SrCaSi in Pnma by r²SCAN -> incompressibility 37 GPa
chalcopyrite lithium aluminum ditelluride by r²SCAN -> incompressibility 30 GPa
Ca2GaGeN in P21/m by r²SCAN -> incompressibility 61 GPa
FeCo4Ga5 in P4/mmm by r²SCAN -> incompressibility 162 GPa
potassium trithioantimonate(III) in P213 by r²SCAN+rVV10 -> incompressibility 19 GPa
TbNi12B6 in R-3m by r²SCAN -> incompressibility 215 GPa
Sr2FeO3Br in P4/nmm by r²SCAN+U+rVV10 -> incompressibility 57 GPa
CaMg3(CO3)4 in R32 by r²SCAN -> incompressibility 110 GPa
magnesium metasilicate in Pbcn by r²SCAN -> incompressibility 116 GPa [measured: bulk modulus = 112 GPa (protoenstatite)]
ilmenite-type manganese metagermanate in R-3 by r²SCAN+U -> incompressibility 184 GPa
GdAg2In in Fm-3m by r²SCAN -> incompressibility 83 GPa
La3Mn2S6Br in P21 by r²SCAN -> incompressibility 46 GPa
rock-salt lanthanum mononitride by r²SCAN -> incompressibility 132 GPa [measured: bulk modulus = 135.5 GPa (powder, high-pressure XRD)]
MgInGaTe4 in I-4 by r²SCAN+rVV10 -> incompressibility 30 GPa
MgIrF6 in R-3 by r²SCAN -> incompressibility 32 GPa
AsS5Br in P1 by r²SCAN+rVV10 -> incompressibility 11 GPa